Simulation summary

[PBEsol] α-PbO2-type TiO2, ε_biax = +1.2% in the (010) plane: volume = 10.3 Å³ per atom; vs lab value: unstrained TiO2 (P42/mnm): volume 10.39 Å³/atom (300 K, diffraction)
[PET-OMat-S (machine-learned potential)] Ti3V2CN4 (R-3m): E_form = -1.37 eV/atom
[PBEsol] Sn2GeSiO8 (I-4), +1.6% biaxial strain in the (110) plane, other dimensions held: electron effective mass m* = 0.19 m_0
[LAK] rock-salt ZrN (Fm-3m): N(EF) = 0.311 states/eV per atom, mean Fermi velocity ⟨vF⟩ = 10.87 10⁵ m/s
[r²SCAN] Mn3Co3Pt2 (P4mm), +2.4% [110] uniaxial strain, lateral dimensions fixed (remark: not the ground state): average DOS within approximately ±0.2 eV of the Fermi level = 0.550 states/eV per atom, electron spin polarization in an energy window around EF = -39.28 %, max. atomic spin moment ms = 3.890 μB
[PBE+D3(BJ)] MgSn3O4 (Cm): unit-cell parameter b = 4.363 Å, unit-cell parameter c = 11.50 Å, mass density = 5.781 g/cm^3, mean nearest-neighbor separation = 2.099 Å, angle between the a and c axes of the conventional cell = 99.79 deg, d_min(O–first shell) = 1.970 Å
[vdW-DF-cx] HfZrNbN3 (I4mm), ε_biax = +1.6% in the (001) plane: theoretical energy band gap = 0.00 eV
[PBE+rVV10L] Pd (Fm-3m): theoretical energy band gap = 0.00 eV; vs lab value: band gap 0 eV (a metal, no gap)
[PBEsol] WCoSi (Amm2): average DOS within approximately ±0.4 eV of the Fermi level = 0.601 states/eV per atom
[PBEsol] GaAl (R-3m), ε_biax = -1% in the (0001) plane (remark: doubtful: the k-mesh, or the interpolation on it, may be too coarse): volume = 16.9 Å³ per atom
[PBE] Ho4Co7Si2 (Pbam): volume = 15.8 Å³ per atom
[BLYP+D3] Cs2Au2I3Cl3 (Fmm2): E_form = -1.25 eV/atom
[PBEsol] VWN2 (R-3m), on the lattice of ZrWN2: net magnetization = 0.39 μB per atom
[r²SCAN] PdAu2Cu (P3m1), under an applied pressure of 8 GPa: average DOS within approximately ±0.2 eV of the Fermi level = 0.372 states/eV per atom
[PBEsol] Eu2STe (P4/mmm): volume = 28.2 Å³ per atom
[LDA (VWN)] Li2TaNbO6 (R-3): theoretical energy band gap = 2.73 eV
[PET-OMat-S (machine-learned potential)] MgPb3Se2Te2 (P3m1): E_form = -0.49 eV/atom
[PBEsol+U] Nd2FeScO6 (P4/mmm), on the lattice of La2FeScO6 (remark: doubtful): max. atomic spin moment ms = 2.963 μB
[PET-MAD-S 1.6 (machine-learned potential)] In4PAs3 (Pmm2): E_form = -0.38 eV/atom
[SevenNet-0 (machine-learned potential)] Ag3Zn3AlSn (Pm): E_form = -0.01 eV/atom
[PBEsol] Ag3Sn (P-6m2): theoretical energy band gap = 0.00 eV; vs lab value: Ag3Sn (Pmmn): band gap 0 eV (a metal, no gap)
[LDA] Si4C3Ge (Pmm2): volume = 13.1 Å³ per atom
[HSE06@PBE] BeGa2O4 (P2_1/m), +3.6% biaxial strain in (001), no Poisson relaxation: theoretical smallest valence-to-conduction band gap at the same k-point = 4.026 eV
[LDA] Si2GeO6 (C222), ε_biax = +1% in the (001) plane: distance from Si to its farthest first-shell neighbor = 1.614 Å, out-of-plane strain ε⊥ for the (001) orientation = -1.279 %